With PET-MAD-S 1.6 (machine-learned potential), we obtain for NbRu (R3̄m, no. 166) (remark: doubtful: it relaxed to a cell whose proportions differ from the given one's by over 8%) a V/N of 16.1 A^3/atom. When NbRu (P4/mmm) is measured, the volume is 15.21 Å³/atom (diffraction).
With PBE, we obtain for a 2D form of YZrCl₂ (+1.2% biaxial strain in its plane) a lowest zone-center optical phonon frequency (negative if imaginary) of 74.74 cm-1.
With PBE+D3(BJ), we obtain for MgZnO2 (Pmma) (-1% biaxial strain in the (100) plane) a first-shell O bond distance (max.) of 2.179 Å and a strain perpendicular to the (100) plane of 0.931 %.
With r2SCAN+rVV10, we obtain for Ga3B3N5As (P3m1) a unit cell dimension a of 2.807 Å, a c-axis lattice parameter of 17.67 Å, a mass density of 5.325 g/cc, an average nearest-neighbor distance of 1.719 Å, a shortest As–X distance (X in the first shell) of 2.441 Å and a first-shell As bond distance (max.) of 2.441 Å.